Calculated properties

RbYSe₂ in P6₃/mmc / hybrid DFT (HSE06) / computed energy band gap: 2.92 eV
LuSb₃F₁₂ in Cm, gap: HSE06, wavelength: 589, thickness: 500 / r2SCAN+D3 with independent particles and HSE06's gap, at long wavelengths / independent-particle refractive index in the long-wavelength limit: 1.67 / Δn(ω→0) in the IPA: 0.061
YOsB in Pnma, no spin / DFT (r2SCAN) / bulk modulus B: 98 GPa
GdAg₄Si₂ in Cmmm / DFT (r2SCAN) / largest local moment: 7.11 μ_B / magnetization: 0.00 T / absolute DOS spin polarization at E_F: 0.0 % / energy of the lowest non-ferromagnetic order relative to the ferromagnetic state: -12 meV per magnetic atom
Sr₂GdRuO₆ in I4/m / DFT (r2SCAN) / magnetization M: 0.00 μ_B/atom
Ca₄Fe₂Al₂O₁₁ in C2 / DFT (r2SCAN) / largest local moment: 2.87 μ_B / magnetization: 0.00 T / energy of the lowest non-ferromagnetic order relative to the ferromagnetic state: -7.4 meV per magnetic atom
NaMnAsO₄ in R-3 / r2SCAN+U / ΔE_f: -1.87 eV per atom
NaAlSe₂ in I4/mcm / DFT-PBE / cell volume per atom: 23.7 Å^3/atom; vs experimental value: NaAlSe2 (C2/c): volume = 24.88 Å³/atom (diffraction)
Mg2C3 in Fdd2 / r2SCAN+rVV10 / computed energy band gap: 1.60 eV
rock-salt ThGe / DFT (r2SCAN) / shear modulus μ: 48.1 GPa / Young's modulus: 123 GPa
CsCuHfS3 in Cmcm / r2SCAN+rVV10 / magnetization M: 0.00 μ_B/atom
LiMnTiBr₆ in P312 / r2SCAN+U+rVV10 / cell volume per atom: 25.9 Å^3/atom
KBaBi in F-43m / DFT (r2SCAN) / ΔE_f: -0.89 eV per atom
FeOCl₂ in P1 / r2SCAN+U / computed smallest direct band-gap energy E_g,dir: 1.84 eV
NiFeO(PO₄) in C2/c / r2SCAN+U / magnetization M: 0.00 μ_B/atom
Cs₄SrV₂O₈ in C2 / DFT-PBE / magnetization M: 0.00 μ_B/atom
(PI₄)(PO₂I₂) in P1 / optB86b-vdW / ΔE_f: -0.47 eV per atom
Ba2TbVO6 in Fm-3m / DFT (r2SCAN) (remark: 4f moments left out) / magnetization M: 0.00 μ_B/atom
Sr2CO4 in P-3m1 / DFT (r2SCAN) / magnetization M: 0.00 μ_B/atom
B33 HfPt / DFT (r2SCAN) / cell volume per atom: 18.7 Å^3/atom; vs experimental value: HfPt (Pm-3m): volume = 16.85 Å³/atom (diffraction)
GaPO₄ in C222₁ / DFT (r2SCAN) / mass density: 3.27 g/cc / energy relative to competing phases: 8 meV/atom / cohesive energy: 5.24 eV per atom; vs experimental value: density = 3.26 g/cm³ (orthorhombic (pseudotetragonal), metastable modification, X-ray density)
PbMn₂O₃(CO₃) in R-3 / r2SCAN+rVV10 / largest local moment: 4.13 μ_B / magnetization: 0.00 T
Li₂Mo₃F₁₂ in P2₁/c / r2SCAN+U / largest local moment: 1.64 μ_B / magnetization: 0.00 T / energy of the lowest non-ferromagnetic order relative to the ferromagnetic state: -6.8 meV per magnetic atom
La₂MgTiO₆ in P2₁/c / DFT (r2SCAN) / cell volume per atom: 12.2 Å^3/atom; vs experimental value: volume = 12.10 Å³/atom (diffraction)
Cs₂HgNiBr₆ in P-6m2 / DFT (r2SCAN) / ΔE_f: -1.22 eV per atom
KLaPt2S6 in C2/m / hybrid DFT (HSE06) / computed smallest direct band-gap energy E_g,dir: 2.21 eV
GdYZr₃N₅ in R3m / DFT (r2SCAN) / ΔE_f: -1.93 eV per atom
alpha-PbF₂ in Pnma / DFT (r2SCAN) / mass density: 8.50 g/cc / energy relative to competing phases: -196 meV/atom / cohesive energy: 4.08 eV per atom; vs experimental value: density = 8.24 g/cm³ (α, orthorhombic), cohesive energy = 244.2 kcal/mol (PbCl2 type)
Hg4CoI10 in I-4 / r2SCAN+U (remark: the magnetic order is undecided) / magnetization M: 0.20 μ_B/atom
SrTa2O6 in P4/mmm / hybrid DFT (HSE06) / magnetization M: 0.00 μ_B/atom
Cs₂CdI₂Br₂ in Ama2 / r2SCAN with spin-orbit coupling / overall weight of one spin axis in the CB-edge spin texture with the r2SCAN meta-GGA: 51 % / valley splitting Δ_v of the valence band edge at the r²SCAN level: 0.000 meV
Ca₂MgWO₆ in R3 / hybrid DFT (HSE06) / computed smallest direct band-gap energy E_g,dir: 4.90 eV